Ca3Sn2O7 (space group Cmc2_1, no. 36) by r²SCAN => average volume per atom 13.0 A^3/atom
Zr0.75V0.25N (space group Fm-3m, no. 225), chemically disordered alloy by r²SCAN => average volume per atom 11.5 A^3/atom
Ru0.067Ga0.933Sb (space group F-43m, no. 216), chemically disordered alloy by r2SCAN+rVV10 => average volume per atom 28.2 A^3/atom
Mg1.238Mn0.762Si (space group Fm-3m), random alloy by r²SCAN => average volume per atom 19.6 A^3/atom
CaYNi2 (space group R3m) by r2SCAN+rVV10 => average volume per atom 23.6 A^3/atom
Zr0.071Sn0.929O2 (space group P4_2/mnm, no. 136), chemically disordered alloy by r²SCAN => average volume per atom 12.2 A^3/atom
Ta1.5Zr0.5Si (space group I4/mcm, no. 140), chemically disordered alloy by r²SCAN => average volume per atom 16.7 A^3/atom
AgIn2AsS2 (space group I-4m2, no. 119) by r2SCAN+rVV10 => average volume per atom 25.5 A^3/atom
Mn0.75Hf0.25B2 (space group P6/mmm, no. 191), chemically disordered alloy by r²SCAN => average volume per atom 8.6 A^3/atom
Y6RuO12 (space group R-3, no. 148) by r²SCAN => average volume per atom 13.4 A^3/atom
MgCu2 (space group P6_3/mmc, no. 194) by r²SCAN => average volume per atom 14.0 A^3/atom; vs lab value: MgCu2 (Fd-3m): volume 14.42 Å³/atom (diffraction)
Ge0.371Pb0.629Te (space group Fm-3m, no. 225), chemically disordered alloy by r2SCAN+rVV10 (remark: The cell didn't keep the structure that is given, since the atoms of one kind of site moved 0.13 Å together, so its values are those of a distorted form) => average volume per atom 32.0 A^3/atom